Calculated properties

crystal & symmetry & functional & result & experiment \\
\hline
Mg$_{3}$Ag$_{4}$Al$_{2}$ & #12 & r²SCAN & Im ε$_{inter}$ at ħω = 0.5 eV 52; Im ε$_{inter}$ at ħω = 0.75 eV 37; Im ε$_{inter}$ at ħω = 1 eV 29; Im ε$_{inter}$ at ħω = 1.25 eV 28; Im ε$_{inter}$ at ħω = 1.5 eV 27; Im ε$_{inter}$ at ħω = 2 eV 27 & - \\
K$_{2}$LiCaBr$_{5}$ & #36 & r2SCAN+rVV10 & average K Bader charge 0.85 e; average Li Bader charge 0.90 e; average Ca Bader charge 1.56 e; average Br Bader charge -0.83 e & - \\
CsUPuO$_{6}$ & #74 & r2SCAN shifted to the HSE06 gap & n$_{a}$(589 nm) 2.33; index of refraction for b-polarized light (589 nm) 2.10; refractive index n$_{c}$ at 589 nm 2.16 & - \\
C36H36N2Si2 & P-1 & r2SCAN+rVV10 shifted to the HSE06 gap & static index of refraction (electronic only) 1.88; high-frequency dielectric constant 3.55; refractive index at a wavelength of 589 nm 2.11; Δn (long-wavelength limit) 0.439; Δn at 589 nm 0.798; direct absorption edge (α = 1 μm⁻¹) 2.25 eV & - \\
Sc6Cu2Ga & Immm & r²SCAN & number of electrons in occupied 4p states per Ga atom 3.0; mean energy of the filled gallium 4p states measured from the Fermi level -2.04 eV & - \\
C$_{10}$H$_{12}$N$_{2}$O$_{2}$S & #2 & r2SCAN+rVV10 & number of electrons in occupied 2p states per C atom 2.7; centre of gravity of the occupied C 2p states with respect to the top of the valence band -5.14 eV; number of electrons in occupied 1s states per H atom 0.7; centre of gravity of the occupied H 1s states with respect to the top of the valence band -5.96 eV; number of electrons in occupied 2p states per O atom 4.5; centre of gravity of the occupied O 2p states with respect to the top of the valence band -4.52 eV & - \\
C$_{20}$H$_{28}$Ag$_{2}$N$_{4}$O$_{10}$S$_{2}$ & #2 & r2SCAN+rVV10 & zz component of the Ag electric-field-gradient tensor in its principal axis system -13.6 ×10²¹ V/m²; quadrupole asymmetry parameter for silver 0.99; zz component of the S electric-field-gradient tensor in its principal axis system -22.2 ×10²¹ V/m²; quadrupole asymmetry parameter for sulfur 0.62; size of the S NMR quadrupolar coupling C$_{Q}$ 37.3 MHz; highest S NQR frequency 19.8 MHz & - \\
Ba$_{2}$NiAgN & #123 & r²SCAN & number of electrons in occupied 2p states per N atom 4.5; mean energy of the filled nitrogen 2p states measured from the Fermi level -3.83 eV & - \\
Sn$_{2}$Nb$_{2}$O$_{7}$ pyrochlore & - & r²SCAN & calculated VBM–CBM gap 1.03 eV & band gap 2.22 eV (pyrochlore, cubic, powder, UV-vis diffuse reflectance) \\
SrNiIn & #62 & r²SCAN & plasma energy 3.38 eV; √⟨v_F²⟩ 4.11 ×10⁵ m/s; interconnect figure of merit ρλ 18.8 ×10⁻¹⁶ Ω m²; lowest plasma frequency ω$_{p}$ 2.56 eV; ω$_{p}$,max 4.33 eV; ρλ product along the best axis 11.6 ×10⁻¹⁶ Ω m² & - \\
CrNp2Cl8 & C2/m & r2SCAN+U+rVV10 shifted to the HSE06 gap & direct absorption edge (α = 1 μm⁻¹) 3.38 eV; calculated absorption onset relative to the band gap 0.57 eV; direct absorption edge (α = 10 μm⁻¹) 4.12 eV; optical absorption coefficient for vertical transitions at a wavelength of 589 nm 0.00 per μm; ideal solar conversion efficiency of a 0.5 micron thick PV cell without phonon-assisted absorption 1.6 % & - \\
BaHg$_{2}$F$_{8}$ & #5 & r²SCAN & magnitude of the spin contribution to the mercury magnetic moment in the presence of SOC 0.33 Bohr magnetons; magnitude of the spin contribution to the fluorine magnetic moment in the presence of SOC 0.16 Bohr magnetons & - \\